formula  space group  system  method  remark  result  experiment
rock-salt CaO  Fm-3m  -  r2SCAN  -  elastic constant C<sub>44</sub> 79.7 GPa; elastic constant C<sub>66</sub> 79.7 GPa  C44 = 81 GPa (NaCl type, single crystal, 298 K, adiabatic)
Rb4Ge(P2Se6)2  Pca21  -  r²SCAN+D4  -  volume 30.4 Å³/atom  volume = 30.18 Å³/atom (293 K, diffraction)
CdI2-type cobalt bromide  -  on the r2SCAN+U+rVV10 structure  HSE06  -  calculated VBM–CBM gap 3.54 eV  CoBr2 (P-3m1): band gap = 3.0 eV (film, 1 layer, scanning tunnelling spectroscopy)
niobium triselenide  P2<sub>1</sub>/m, no. 11  -  AM05  -  enthalpy of formation -0.71 eV per atom  -
strontium lithium nitridoaluminate  P-1, no. 2  -  BLYP  -  enthalpy of formation -1.27 eV per atom  -
Sn<sub>3</sub>Y<sub>5</sub>  P6<sub>3</sub>/mcm, no. 193  -  LDA  -  enthalpy of formation -0.84 eV per atom  formation enthalpy = -582.4 kJ/mol (calorimetry)
KCu3S2  C2/m  -  rev-vdW-DF2  -  length of lattice vector a 14.547 Å; lattice parameter b 3.883 Å; c 8.207 Å; lattice parameter β 113.40 degrees  a = 14.773, b = 3.946, c = 8.182 Å (single crystal, X-ray diffraction, on the paper's own axes)
CsSbSe<sub>2</sub>  P2<sub>1</sub>/c, no. 14  -  r²SCAN+D3  -  length of lattice vector a 7.633 Å; lattice parameter b 10.200 Å; c 7.470 Å; lattice parameter β 102.56 degrees  -
V<sub>4</sub>Ba<sub>2</sub>Te<sub>3</sub>O<sub>18</sub>  C2/c, no. 15  on the r2SCAN structure  mTASK  -  calculated smallest direct band-gap energy E<sub>g</sub>,dir 3.70 eV  -
Mg<sub>10</sub>Si<sub>3</sub>O<sub>18</sub>H<sub>4</sub>  Pnn2, no. 34  -  rev-vdW-DF2  -  orientation-averaged shear modulus G 92.2 GPa; aggregate Young's modulus 227 GPa; isotropic Poisson's ratio 0.232; elastic constant C<sub>11</sub> 264 GPa; elastic constant C<sub>12</sub> 64.5 GPa; elastic constant C<sub>13</sub> 90.0 GPa  Mg10Si3O18H4 (superhydrous B, Pnnm): shear modulus = 96.99 GPa (Hill average of single-crystal elastic constants), Poisson's ratio = 0.24 (Hill average of single-crystal elastic constants)
molybdenum borocarbide  Cmcm, no. 63  -  r2SCAN  -  orientation-averaged shear modulus G 196 GPa; aggregate Young's modulus 491 GPa; isotropic Poisson's ratio 0.254; elastic constant C<sub>11</sub> 557 GPa; elastic constant C<sub>12</sub> 212 GPa; elastic constant C<sub>13</sub> 220 GPa  Young's modulus = 460 GPa (orthorhombic)
InLi  Fd-3m, no. 227  -  LDA  -  longitudinal sound speed c<sub>l</sub> 3.50 km s⁻¹; v<sub>T</sub> 1.77 km s⁻¹; Debye temperature (Θ<sub>D</sub>) 208 K  -
L12 FeNi3  Pm-3m  -  HSEsol  -  spin moment at the Fe site 3.52 μ_B; spin moment at the Ni site 0.98 μ_B  ordered moment = 2.97 μB (Cu3Au type (L1_2), for Fe, 298 K, neutron diffraction and magnetization), ordered moment = 0.62 μB (Cu3Au type (L1_2), for Ni, 298 K, neutron diffraction and magnetization)
tetragonal sodium thiophosphate  P-42<sub>1</sub>c, no. 114  -  optB88-vdW  -  enthalpy of formation -0.98 eV per atom  -
Nd3Ga3Ge2O10S3  P-62c  -  BLYP  -  length of lattice vector a 10.314 Å; c 7.503 Å  a = 10.016, c = 7.337 Å (hexagonal, single crystal)
Ag<sub>2</sub>KSbS<sub>3</sub>  P-1, no. 2  -  B3LYP  -  calculated VBM–CBM gap 3.07 eV  -
MgFe2O4  Imma  -  revPBE+D3  D3 may have made this false; the same as without the splitting, since it is a metal in revPBE+D3  ω<sub>max</sub>(Γ) with LO-TO splitting 629 cm⁻¹  -
Cr<sub>23</sub>C<sub>6</sub>  Fm-3m, no. 225  -  HSEsol  -  magnetic moment per atom 0.14 μB per atom  -
jamesonite FePb<sub>4</sub>Sb<sub>6</sub>S<sub>14</sub>  -  -  HSE06+D3  D3 may have made this false; near a switch in D3  elastic constant C<sub>33</sub> 73.7 GPa; elastic constant C<sub>44</sub> 27.9 GPa; elastic constant C<sub>66</sub> 15.7 GPa  -
barium magnesium fluoride  Cmc2<sub>1</sub>, no. 36  -  PBE0  -  volume 14.8 Å³/atom  volume = 14.43 Å³/atom (10 K, diffraction)
niobium pentafluoride  C2/m, no. 12  -  PET-MAD (a learned potential that was trained on r²SCAN), at its own relaxed structure and not DFT's  -  volume 14.4 Å³/atom  volume = 14.72 Å³/atom (diffraction)
calcite-type ferrous carbonate  -  -  r²SCAN+D3, Reuss's bound, as under hydrostatic pressure  D3 may have made this false  bulk modulus B<sub>0</sub> 124 GPa  bulk modulus = 117 GPa (calcite structure, powder, 300 K, high-pressure XRD)
NiSO<sub>4</sub>·H<sub>2</sub>O  C2/c, no. 15  -  r²SCANh  -  length of lattice vector a 6.749 Å; lattice parameter b 7.663 Å; c 7.384 Å; lattice parameter β 116.79 degrees  a = 6.829, b = 7.605, c = 7.463 Å (monoclinic kieserite type (alpha), single crystal, 293 K, C2/c setting, single-crystal XRD, on the paper's own axes)
spinel Cr<sub>2</sub>ZnSe<sub>4</sub>  -  -  r²SCAN-L  -  volume 21.0 Å³/atom  -
OsCa<sub>3</sub>LiO<sub>6</sub>  R-3c, no. 167  -  HSE06+D3  -  spin moment at the Os site 1.36 μ_B  ordered moment = 2.2 μB (for Os, neutron powder diffraction)
KF  Fm-3m  -  AM05  -  orientation-averaged shear modulus G 16.9 GPa; aggregate Young's modulus 42.5 GPa; isotropic Poisson's ratio 0.254; elastic constant C<sub>11</sub> 58.3 GPa; elastic constant C<sub>12</sub> 14.0 GPa; elastic constant C<sub>13</sub> 14.0 GPa  shear modulus = 16.7 GPa (isotropic average of measured elastic constants), Young's modulus = 41 GPa, Poisson's ratio = 0.28, C11 = 64.9 GPa (single crystal, 300 K), C12 = 15.2 GPa (single crystal, 300 K)
eitelite Na<sub>2</sub>MgC<sub>2</sub>O<sub>6</sub>  -  -  HSE06+D3  -  elastic constant C<sub>33</sub> 111 GPa; elastic constant C<sub>44</sub> 26.1 GPa; elastic constant C<sub>66</sub> 71.2 GPa  -
SnMnCo<sub>2</sub>  Fm-3m, no. 225  -  revPBE  -  volume 13.7 Å³/atom  volume = 13.57 Å³/atom (diffraction)
A15 niobium-germanium  Pm-3n, no. 223  -  PBEsol  -  length of lattice vector a 5.105 Å  a = 5.152 Å (A15, neutron irradiated to 0.75e19 n/cm2, disordered, X-ray diffraction)
pyrite iron(II) disulfide  Pa-3, no. 205  -  PBE  -  orientation-averaged shear modulus G 136 GPa; aggregate Young's modulus 318 GPa; isotropic Poisson's ratio 0.163; elastic constant C<sub>11</sub> 400 GPa; elastic constant C<sub>12</sub> 36.0 GPa; elastic constant C<sub>13</sub> 36.0 GPa  shear modulus = 125.7 GPa (295 K, Voigt-Reuss-Hill average of measured elastic constants), Young's modulus = 286.8 GPa (pyrite, 298 K, average value), Poisson's ratio = 0.137 (pyrite), C11 = 362 GPa (pyrite, single crystal), C12 = 31 GPa (pyrite, single crystal, 298 K)
rock salt silver(I) fluoride  Fm-3m, no. 225  -  r²SCANh  -  ω<sub>max</sub>(Γ) with LO-TO splitting 304 cm⁻¹; LO phonon frequency at Γ 304 cm⁻¹  zone-centre LO phonon = 9.6 THz (NaCl structure)
delafossite CuLaO<sub>2</sub>  -  -  vdW-DF3-opt2  -  enthalpy of formation -2.46 eV per atom  -